wurtzite CuCl in P63mc, +1% biaxial strain in the (0001) plane
functional: GW (G0W0 from LDA)
calculated electronic band gap: 1.55 eV
lab value: unstrained CuCl (F-43m): band gap = 3.4 eV (direct)

hexagonal LiInO2 in P-6m2, at 4 GPa, starting from the P-6m2 structure
functional: GW (G0W0 from PBE)
calculated electronic band gap: 1.67 eV
lab value: LiInO2 (I41/amd): optical gap = 4.0 eV (from a Tauc plot, at an unstated temperature, by diffuse reflectance, on a powder)

rhombohedral Ga2BiBr in R3m
functional: PBE0@PBE
calculated electronic band gap: 1.59 eV

trigonal Al3PAs2 in P3m1
functional: GW (G0W0 from PBE)
calculated electronic band gap: 1.96 eV

monoclinic NiAgCu2 in P2_1/m
functional: LDA+SOC
calculated electronic band gap: 0.00 eV

orthorhombic BN in Fmm2, (010) biaxial strain, ε = +1.2%
functional: rev-vdW-DF2
calculated electronic band gap: 3.29 eV
lab value: unstrained BN (h-BN, P63/mmc): band gap = 5.9 eV (approximate)

trigonal PtNi3SnSi in P3m1
functional: DFT-PBEsol
calculated electronic band gap: 0.00 eV

rhombohedral AlIn3O6 in R3, (10-10) biaxial strain, ε = -2%
functional: HSE06@PBE
calculated electronic band gap: 3.16 eV